Crystal; Symmetry; Case; Method; Mean atomic volume [Å³/atom]; experimental value
hausmannite (Mn3O4); -; -; r²SCAN+U; 11; volume 11.21 Å³/atom (diffraction)
MnFe3Al4; P4/mmm; no spin; r²SCAN; 12; -
scheelite-type HfSiO4; I41/a; -; r²SCAN; 10; HfSiO4 (I41/amd): volume 10.73 Å³/atom (diffraction)
GaTa2N; P63/mmc, #194; -; PBEsol; 13; -
TiSmGe; I4/mmm, #139; spin-paired calculation; r²SCAN; 22; TiSmGe (I4/mmm): volume 21.49 Å³/atom (diffraction)
Ta2Se; P4/nmm; -; vdW-DF-cx; 18; volume 18.67 Å³/atom (diffraction)
WAl2O6; P42/mnm, #136; -; r²SCAN+rVV10; 10; -
Y15NiGe16O56; Cm; -; r²SCAN; 11; -